Computed values

A 2D sheet of MnPTe3 (ε_biax = -3% in plane) was studied in DFT (LDA), where its electronic density of states near the Fermi level (within about 0.2 eV) equals 0.824 states/eV per atom, its spin polarisation in the vicinity of the Fermi level equals -55.05 %, its largest local spin magnetic moment μ_spin equals 1.597 μ_B and its average in-plane stress (tensile positive) equals -2.762 N/m. Within DFT-PBE, BaNi10Zr in P6/mmm, hexagonal is found to have a net spin moment of 0.25 μB/atom. WHfS2Te2 in P3m1 was studied in rVV10, where its cell volume per atom equals 24.2 Å³/atom. Within PET-MAD-S 1.6 (machine-learned potential), AsBInP in R3m, rhombohedral (remark: without LO-TO splitting) is found to have a maximum zone-center phonon frequency (no LO-TO splitting) of 804 1/cm. Ag8As3Sb in Amm2, orthorhombic was studied in DFT-PBE, where its cell volume per atom equals 19.8 Å³/atom. Within PW91, La3N3O4Sn2 in Immm, orthorhombic is found to have a calculated lowest direct bandgap of 1.662 eV. cubic perovskite lead metastannate was studied in DFT-PBEsol, where its Hill shear modulus equals 87.47 GPa, its Young's modulus (Voigt–Reuss–Hill average) equals 223.0 GPa, its elastic stiffness constant C11 equals 296.8 GPa, its elastic stiffness constant C12 equals 98.74 GPa and its elastic stiffness constant C44 equals 80.51 GPa. HfN2Zr in P-6m2, hexagonal (uniaxial [1-100] strain of +0.5%) was studied in WC, where its electronic density of states near the Fermi level (within about 0.2 eV) equals 0.261 states/eV per atom. In experiments on MnS (α, Fm-3m), the ordered moment is 5 μB (for Mn, low temperature, neutron diffraction). Within DFT-PBEsol, MnS (manganese monosulfide) in P63/mmc, hexagonal is found to have a largest local spin magnetic moment μ_spin of 3.773 μ_B. F10MgMn2Sr2 in C2/m, monoclinic was studied in PBE+U, where its largest local spin magnetic moment μ_spin equals 4.670 μ_B. In the lab, Ta2O5 (Amm2) shows a band gap of 4.0 eV (powder, diffuse reflectance). Ta2O5 (tantalum(V) oxide) in Cmmm, orthorhombic was studied in DFT-r2SCAN, where its calculated lowest direct bandgap equals 3.279 eV. Within AM05, CHfN4Ti4 in R3m, rhombohedral (-1.5% (0001) biaxial strain) is found to have an electronic density of states near the Fermi level (within about 0.2 eV) of 0.342 states/eV per atom. Within DFT-PBE, GeHfO4 in P-6m2, hexagonal (remark: doubtful) is found to have a directional harmonic mean hole mass ⟨1/m_h*⟩⁻¹ of 2.826 m_0. I6KTeTl in P42/mmc, tetragonal (pressurized to 3 GPa) was studied in DFT (LDA), where its unit cell dimension a equals 7.639 Å, its unit cell dimension c equals 10.69 Å, its theoretical density equals 6.031 g/cm3, its mean nearest-neighbour (NN) spacing equals 3.051 Å and its average distance from the I site to its first coordination shell equals 2.836 Å. Within DFT-PBEsol, Ga4C in R-3m (-1% biaxial strain in the (0001) plane) is found to have an electronic density of states near the Fermi level (within about 0.4 eV) of 0.238 states/eV per atom. ZrGeO4 in Cmmm was studied in GW (G0W0 from PBE), where its calculated bandgap equals 2.76 eV. In the lab, ZnTe (F-43m) shows a band gap of 2.28 eV (298 K). cubic zinc telluride was studied in GW (G0W0 from PBE), where its calculated bandgap equals 1.90 eV. CoGe2Pd in Pmn21, orthorhombic (ε = +3% along [100], all other strain components zero) was studied in DFT (LDA), where its calculated bandgap equals 0.00 eV. zincblende SiSn (ε = +2% along [111], all other strain components zero) was studied in PBE0 (remark: doubtful: the step to a band edge, which was taken from another method's bands, may not hold here), where its calculated lowest direct bandgap equals 1.632 eV. cubic dirubidium hexafluoromanganate (under biaxial strain of +1.6% in the (111) plane, other dimensions fixed) was studied in DFT-PBEsol, where its largest local spin magnetic moment μ_spin equals 2.695 μ_B, its strain energy equals 0.277 meV/atom and its ⟨σ_∥⟩ (tension positive) equals 0.648 GPa. Au3O2Rb in P-3m1, trigonal was studied in DFT-PBE, where its lowest optical phonon frequency at Γ (imaginary shown as negative) equals 19.37 1/cm. tetragonal lead titanium oxide (-0.8% (110) biaxial strain) was studied in GW (G0W0 from PBE), where its calculated bandgap equals 3.51 eV. Measurements on SiC (6H, P63mc) find a hole mass of 1 m_e (p-type, Hall measurements). 21R-carborundum (ε = +1.5% along [0001], all other strain components zero) was studied in GFN1-xTB (tight binding), where its directional harmonic mean hole mass ⟨1/m_h*⟩⁻¹ equals 1.041 m_0. Within PET-OMAD-S (machine-learned potential), MoO5W in Cmcm, orthorhombic is found to have a Hill shear modulus of 55.50 GPa, a Young's modulus (Voigt–Reuss–Hill average) of 147.9 GPa, a frequency of the highest optical mode at Γ in the computed cell of 945.2 1/cm and an E − E(I4mm ordering) of 34.11 meV/atom.